Computed values

Within HISS, Sc6Pd3LiAg2 (space group Immm) is found to have a computed band-gap energy of 0.0 eV.

Within HSE06, Ge2STe (space group Cm) (-1% (001) biaxial strain) is found to have a computed band-gap energy of 0.9 eV.

Sr2Au2SSeF2 (space group P4mm) was studied in HSE06, where its computed band-gap energy equals 1.3 eV.

Ba4AuZn (space group P4/mmm) was studied in PBEsol, where its computed band-gap energy equals 0.0 eV.

ScAlN2 (space group Pmmn) (under uniaxial strain of -1.5% in the [100] direction) was studied in r²SCAN, where its computed band-gap energy equals 1.2 eV.

Within HSE06, α-cristobalite GeO2 (space group P41212) (-1% biaxial strain in the (100) plane) is found to have a computed band-gap energy of 5.5 eV. As measured, unstrained GeO2 (rutile, P42/mnm) has a band gap of 4.6 eV (single crystal, spectroscopic ellipsometry).

Within HISS, NiAgCu2 (space group I-4m2) is found to have a computed band-gap energy of 0.0 eV.

Pb2Cd2SSe3 (space group Pm) was studied in PBEsol, where its computed band-gap energy equals 0.4 eV.

Mo2ZnC (space group P-6m2) was studied in HSE06, where its computed band-gap energy equals 0.0 eV.

HfTeSe (space group C2/m) (ε_biax = +1.5% in the (100) plane, all other strains zero) was studied in rVV10 (remark: doubtful: the gap is so narrow that the bands may be crossed or inverted), where its computed band-gap energy equals 0.0 eV.

Hf2TiSiC4 (space group P3m1) was studied in PBEsol+DMFT, where its computed band-gap energy equals 0.8 eV.

Within HSE06, Mg2Ge4TeS2Se3 (space group Cm) is found to have a computed band-gap energy of 0.8 eV.

cesium dichlorobromide (CsBrCl2) (space group R-3m) was studied in PBE0, where its computed band-gap energy equals 4.6 eV.

Within LDA (VWN), Rb2LiIrF6 (space group Fm-3m) is found to have a computed band-gap energy of 2.0 eV.

Within PBEsol, TaHfW3 (space group I4mm) (same cell size and shape as TaNbW3) is found to have a computed band-gap energy of 0.0 eV.

Ga2AsSb (space group Cm) was studied in CAM-B3LYP, where its computed band-gap energy equals 3.0 eV. As measured, GaAs0.5Sb0.5 (alloy, F-43m) has a band gap of 0.81 eV.

GaPOS3 (space group P1) (-1.2% uniaxial strain along [001]) was studied in GW (G₀W₀@HSE06), where its computed band-gap energy equals 5.2 eV.

Ti3VC2Sb2 (space group P3m1) was studied in HSE06, where its computed band-gap energy equals 0.0 eV.

Within HSE03, MnTe (space group P42/mnm) (remark: not the ground state) is found to have a computed band-gap energy of 1.7 eV. Measurements on MnTe (NiAs type, P63/mmc) find a band gap of 1.3 eV (bulk crystal).

InTeS (space group Cmcm) (at 4.5 GPa) was studied in WC, where its computed band-gap energy equals 0.0 eV.

HfNi4Ga (space group Cmmm) was studied in r²SCAN, where its computed band-gap energy equals 0.0 eV.

Cu2CdGeS2Se2 (space group Fmm2) was studied in HISS, where its computed band-gap energy equals 1.8 eV.

Within DD-RSH-CAM, K2TaSCl5 (space group I4mm) (on the lattice of Rb2TaSCl5) is found to have a computed band-gap energy of 5.0 eV.

SrSnTe2 (space group Cm) was studied in HSEsol, where its computed band-gap energy equals 1.0 eV.

Within WC, FeCuC5N6O (space group I4mm) (+2.4% (001) biaxial strain) is found to have a computed band-gap energy of 0.5 eV.

Within TASK, Ca2GeSe4 (space group Ama2) (same cell size and shape as Sr2GeSe4) is found to have a computed band-gap energy of 2.6 eV.

Within HSE06, K2ThCu2S4 (space group C2/m) (at 6 GPa) is found to have a computed band-gap energy of 1.8 eV. Experiment gives K2ThCu2S4 (C2/m) at ambient pressure a band gap of 2.17 eV (optical measurement).

Within PBEsol, Ag3In2GaTe6 (space group C2) is found to have a computed band-gap energy of 0.0 eV.

Sc2PdLi (space group Immm) was studied in r2SCAN+D3(BJ)-ATM, where its computed band-gap energy equals 0.0 eV.

Within HSE12s+SOC, Ta6O (space group C2/m) is found to have a computed band-gap energy of 0.0 eV.

V3Mo2 (space group Fmmm) was studied in r2SCAN-L, where its computed band-gap energy equals 0.0 eV.

Within PBEsol, CdMgPtSb (space group F-43m) is found to have a computed band-gap energy of 0.0 eV.